DFT results

tetragonal Au<sub>4</sub>Cd<sub>4</sub>K<sub>5</sub> (space group I4/m) by r2SCAN, harmonic -> top of the phonon spectrum by r2SCAN 130 cm⁻¹, lowest phonon among the waves that double the cell (negative if imaginary) by r2SCAN 17 cm⁻¹, ratio of the lowest phonon gap's upper edge to its lower (1 if there is no gap) by r2SCAN 1, root-mean-square displacement of Au along one axis at 0 K by r2SCAN 0.04562 Å, mean frequency of Au's vibrations by r2SCAN 54 cm⁻¹, mean force constant of Au by r2SCAN 43 N/m
orthorhombic Cu<sub>4</sub>Ge<sub>4</sub>Ho<sub>3</sub> (space group Immm) by r2SCAN -> volume 17.2 Å³/atom [experiment: volume 17.33 Å³/atom (diffraction)]
trigonal NTaTi (space group P3m1) by PBEsol -> density 10.67 g/cm³, energy above competing phases 55 meV/atom, states at Fermi level 0.26 per eV per atom
rhombohedral Cu<sub>6</sub>MoO<sub>8</sub> (space group R-3) by r2SCAN+U -> volume 10.8 Å³/atom
tetragonal spinel lithium zinc niobate (space group P4<sub>3</sub>22) by r2SCANh -> electronic permittivity 4.00, lowest optical vibration at Γ 91 cm⁻¹, highest vibration at Γ, with the longitudinal shift 854 cm⁻¹
CaPtO3 (space group Cmcm) by r2SCAN -> density 8.23 g/cm³, energy above competing phases -16 meV/atom, cohesive energy 5.05 eV/atom
monoclinic Ru<sub>2</sub>S<sub>3</sub>Se (space group P2<sub>1</sub>) by r2SCAN's bands fitted to HSE06's (with spin-orbit coupling) -> band gap of the bands used, in HSE06 with spin-orbit coupling 1.43 eV
Lu2CdSe4 (space group Fd-3m), start: r²SCAN by G0W0@r2SCAN -> least direct gap by G0W0 from r2SCAN 2.04 eV, excess of the least direct gap over the band gap by G0W0 from r2SCAN 0.00 eV
tetragonal Re<sub>3</sub>Ta<sub>5</sub> (space group P4/mmm) by the Boltzmann equation for a metal (r2SCAN, scaled by Ziman's formula, with PBEsol's spin-orbit correction) -> phonon-limited resistivity at 77 K by Ziman's formula in r2SCAN, with any correction for spin-orbit coupling 0.75 μΩ cm
ScHf2Sn (space group Cmcm) by r2SCAN -> spin polarisation of the current, negative for the minority spin 0.00 %, lowest plasma frequency of any direction 0.99 eV, highest plasma frequency of any direction 2.82 eV, resistivity times mean free path 36.7 10⁻¹⁶ Ω m², resistivity times mean free path, along the best axis 21.5 10⁻¹⁶ Ω m², resistivity times mean free path, along the worst axis 138.5 10⁻¹⁶ Ω m²
monoclinic Cu<sub>2</sub>SSiTe<sub>3</sub>Zn (space group Cm) by r2SCAN -> lattice thermal conductivity along a at 300 K by the Boltzmann equation in r2SCAN 6.05 W/(m K), lattice thermal conductivity along b at 300 K by the Boltzmann equation in r2SCAN 6.41 W/(m K), lattice thermal conductivity along c at 300 K by the Boltzmann equation in r2SCAN 5.91 W/(m K), free path beyond which half of the heat is carried at 300 K by the Boltzmann equation in r2SCAN 115.3 nm, mean lattice thermal conductivity with one isotope of each element at 300 K by the Boltzmann equation in r2SCAN 6.14 W/(m K), share of the heat-carrying phonons' scattering that is by four-phonon collisions at 300 K by the Boltzmann equation in r2SCAN 11.4 %
lithiotantite (LiO<sub>8</sub>Ta<sub>3</sub>) by r2SCAN, Reuss's bound at 300 K -> Reuss bulk modulus at 300 K by r2SCAN 112.9 GPa
rhombohedral InO<sub>3</sub>Sc (space group R-3) by DD-RSH-CAM with spin-orbit coupling -> theoretical band gap 5.92 eV
cubic HfInPd<sub>2</sub> (space group Fm-3m) by r2SCAN -> density 12.02 g/cm³, energy above competing phases -25 meV/atom, cohesive energy 4.99 eV/atom, states at Fermi level 0.55 per eV per atom
Na3HfNbSi3O12 (space group Cc), (010) surface by r2SCAN (remark: perhaps lowered by a distortion) -> surface energy 1.38 J/m2
tetragonal Mn<sub>8</sub>Rh (space group I4/mmm), (101) slab by r2SCAN -> surface energy 1.87 J/m2
MgSe<sub>4</sub>Y<sub>2</sub> spinel by strained cells' levels (r2SCAN, without spin-orbit coupling) -> electrons' deformation potential 2.3 eV
BaGe2 (space group Pnma), temperature: 600, bands: hse06, carriers: holes, doping: 19 by AMSET without the carriers' screening of phonons (r2SCAN's bands fitted to HSE06's, with spin-orbit coupling) -> Seebeck coefficient with 10¹⁹ holes per cm³ at 600 K by AMSET 338 μV/K, peak power factor with holes at 600 K by AMSET 5.9 μW/(cm K²), peak power factor with holes at 600 K by AMSET along the best axis 10.8 μW/(cm K²), ratio of the best axis's peak power factor with holes at 600 K by AMSET to the worst axis's at that doping 3.7, peak figure of merit with holes at 600 K for an assumed lattice 0.31
hexagonal AlPtTh (space group P-62m), (20-21) slab by r2SCAN -> surface energy 1.48 J/m2
rhombohedral BaGa<sub>2</sub>I<sub>6</sub> (space group R3) by HSE06 -> theoretical band gap 3.46 eV
Sc3C (space group R-3m) by r2SCAN -> root-mean-square Fermi velocity 2.09 10⁵ m/s
tetragonal B<sub>2</sub>MnZr<sub>2</sub> (space group P4/mbm) by r2SCAN -> volume 13.4 Å³/atom
cubic BiMg<sub>2</sub>O<sub>4</sub> (space group Fd-3m) by HSE06 (remark: with a line 86% as strong at 365 cm⁻¹) -> frequency of the strongest infrared line in HSE06 466 cm⁻¹
GeTe (space group Cmcm) by r2SCAN+D4 -> bulk modulus 25 GPa [experiment: GeTe (R3m): bulk modulus 49.9 GPa]